DFT results

Experimentally, ZrO2 (Pca21) has a volume of 11.28 Å³/atom (diffraction). rigid-ion Morse (force field) gives polar orthorhombic ZrO2 a volume of 11 Å³/atom.

GGA-PBE gives monoclinic AlNbO4 a volume of 12 Å³/atom.

rigid-ion Morse (force field) gives GeSnO4 in Pmmm a volume of 11 Å³/atom.

LDA predicts that ordered Ba0.5Sr0.5Hf0.5Ti0.5O3 in F-43m has a volume of 13 Å³/atom.

PBE+D3(BJ) predicts that WTaS3Se in Cm has a volume of 18 Å³/atom.

GGA-PBEsol predicts that IrCo2Cu2Al10 in P4mm ((001) in-plane biaxial strain of +1%) has a volume of 16 Å³/atom.

MACE-MPA-0 (machine-learned potential) gives PdFe in R-3m a volume of 14 Å³/atom.

Experiment gives MgGeO3 (R-3) a volume of 9.67 Å³/atom (diffraction). revPBE+D3(BJ) gives ilmenite-type MgGeO3 in R-3 a volume of 10 Å³/atom.